Simulation summary

GGA-PBE run on tantalum vanadium oxide TaVO₅ in P2₁/m, monoclinic, (001) plane strained biaxially by +2.4% finished: mean atomic volume = 14 Å³/atom [experiment: unstrained TaVO5 (Pnma): volume = 16.19 Å³/atom (diffraction)]
GGA-PBEsol run on YPt5 in P6/mmm finished: electronic DOS in a window of about ±0.2 eV centered on the Fermi energy = 0.720 states/eV per atom
GGA-PBEsol run on ordered AlP₀.₅As₀.₅ in R3m, rhombohedral finished: ΔHf = -0.5 eV atom⁻¹
DFT-LDA run on Al₂GaSbAs₂ in I4̄m2, tetragonal, under 6 GPa pressure finished: mh* (harmonic average over directions) = 0.193 m0
GGA-PBE run on K₂TeCl₃Br₃ in R3m, rhombohedral finished: mean atomic volume = 34 Å³/atom
MACE-MPA-0 (machine-learned potential) run on vacancy-ordered double perovskite TiCs₂Cl₆ finished: compression modulus = 7 GPa
r²SCAN run on Pt₂SnS₂Te₃Se, two-dimensional crystal, uniaxial strain εxx = -2.4%, x ∥ shortest lattice vector finished: electron effective mass = 0.86 m0
PET-OMat-S (machine-learned potential) run on barium strontium titanium oxide BaSrTi₂O₆ in Amm2, orthorhombic, (001) plane strained biaxially by +1.5% finished: strain energy = 5.527 meV atom⁻¹, average in-plane stress (σxx + σyy)/2 (tensile > 0) = 4.410 GPa